| compound | space group | functional | remark | calculated Eg [eV] | lab value |
|---|---|---|---|---|---|
| cubic TbAgPd6O8 | Pm-3 | HSE06 | 4f levels left out | 0.5 | - |
| hexagonal InTe (indium(II) telluride) | P63/mmc | HSE06+D3 | - | 0.8 | InTe (P63/mmc): band gap = 1.8 eV (film, 2 layers, scanning tunnelling spectroscopy) |
| tetragonal Ga4GeSb2Te | I-42m | G0W0 with spin-orbit coupling | - | 0.7 | - |
| RbAgGeF6 | P312 | HSE06 with spin-orbit coupling | - | 4.9 | - |
| triclinic SrWN3 | P1 | HSE06+D3 | - | 2.1 | - |
| Ca3Al2P4 | C2/c | r²SCAN | - | 1.6 | - |
| hexagonal Ba3SrNb2O9 | P63/m | HSE06 | - | 5.2 | - |
| NASICON-type NaTi2(AsO4)3 | - | HSE06 | - | 4.4 | - |